At the DFT-r2SCAN level, Mn2Fe2CoNi3 (space group P4mm) shows a DOS near EF (about ±0.2 eV) of 0.583 states/eV per atom, a spin polarisation near the Fermi level of -51.11 % and a maximum spin magnetic moment on a single atom of 3.494 Bohr magnetons.
At the DFT-PBEsol level, Ba1 C1 O1 Sn1 (space group #156) (at 2 GPa) shows an a of 3.741 Å, a unit-cell parameter c of 6.507 Å, a ρ of 5.980 g/cm³, an avg. NN distance rNN of 2.211 Å, a shortest Ba nearest-neighbour distance of 2.396 Å and a maximum first-shell Ba–neighbour separation r_max of 2.396 Å.
According to WC, SiSn (space group F-43m) has a cell volume per atom of 26.9 A^3/atom.
At the DFT-PBE level, In3 O6 Sc1 (space group #146) (+1.6% biaxial strain parallel to (0001)) shows an εzz (z normal to the (0001) plane) of -1.526 %.
According to rev-vdW-DF2, MoCoNi2 (space group Pmmm) (on the lattice of MnCoNi2) has a calculated VBM–CBM gap of 0.00 eV.
At the DFT-PBEsol level, a 2D sheet of niobium ditelluride shows a DOS near EF (about ±0.2 eV) of 1.127 states/eV per atom.
According to DFT-PBE, CaFeOS (space group Cmc21) has an a of 3.746 Å, a lattice parameter b of 6.515 Å, a unit-cell parameter c of 11.09 Å, a ρ of 3.535 g/cm³, an avg. NN distance rNN of 2.080 Å and a shortest O nearest-neighbour distance of 1.880 Å.
At the r2SCAN+D3(BJ) level, Hf1 S3 Te1 W1 (space group #156) (at 0.5 GPa) shows a cell volume per atom of 21.5 A^3/atom.
At the PET-OMat-S (machine-learned potential) level, Al3 As5 Ga3 Sb1 (space group #156) shows a min. optical phonon freq. at Γ (imag. as negative) of 37.06 1/cm.
According to DFT-PBE, Ge2 O6 Sc1 Ta1 (space group #225) has a ΔEf of -1.98 eV atom⁻¹.
According to MACE-MPA-0 (machine-learned potential), ScGa3Al4N8 (space group Cm) has a min. optical phonon freq. at Γ (imag. as negative) of 104.5 1/cm.
According to GFN1-xTB (tight binding), C8 Nb1 Si7 (space group #160) has a DOS near EF (about ±0.4 eV) of 0.228 states/eV per atom.
At the PET-OMAD-S (machine-learned potential) level, In2Ga2AlN5 (space group I-4m2) (remark: without LO-TO splitting) shows a highest Γ-point phonon frequency of 697 1/cm.
According to DFT-PBEsol, Co3 Fe1 Mn1 Ni3 (space group #99) (+0.75% biaxial strain parallel to (001)) has a cell volume per atom of 10.6 A^3/atom.
At the DFT-r2SCAN level, Al1 N6 Sc3 Y2 (space group #8) shows an average electron effective mass of 0.27 mₑ.
At the DFT-PBEsol level, Ag1 Mg2 Pd1 (space group #123) shows a cell volume per atom of 16.6 A^3/atom.
At the DFT-r2SCAN level, Ge1 Si1 W2 (space group #187) shows a ΔEf of 0.10 eV atom⁻¹.
At the DFT-PBEsol level, barium manganite (space group #185) (ε_[0001] = +1%, uniaxial) shows a magnetization M of 0.60 μB per atom.
At the r2SCAN+rVV10 level, Pb4 S5 Sb2 Te2 (space group #166) (ε_[1-100] = -0.8%, uniaxial) shows a calculated VBM–CBM gap of 0.44 eV.
According to rev-vdW-DF2, MoTeO6 (space group Pmn21) (-1.5% biaxial strain in the (010) plane) has an a of 3.723 Å, a unit-cell parameter c of 3.751 Å, a ρ of 5.512 g/cm³, an avg. NN distance rNN of 1.839 Å, a shortest O nearest-neighbour distance of 1.683 Å and a maximum first-shell O–neighbour separation r_max of 1.986 Å.
At the GFN1-xTB (tight binding) level, zinc-blende SiGe (space group #216) (remark: without LO-TO splitting) shows a highest Γ-point phonon frequency of 333 1/cm. As measured, Si0.5Ge0.5 (diamond-type random alloy, Fd-3m) has a highest zone-centre phonon of 490 cm⁻¹ (film, 300 K, Raman scattering).
At the HSE06@PBE level, a sheet of ZrSn2S6 (+1% biaxial strain in its plane) shows an electron affinity χ of 5.45 eV.
According to DFT-PBEsol, FeAsS (space group P21/c) (-2% biaxial strain in the (100) plane) has a mean in-plane stress σ∥ (positive = tensile) of -9.613 GPa.
At the revPBE level, In2NAs (space group P3m1) shows a DOS near EF (about ±0.2 eV) of 0.183 states/eV per atom and a Fermi velocity averaged over the Fermi surface of 3.925 10⁵ m/s.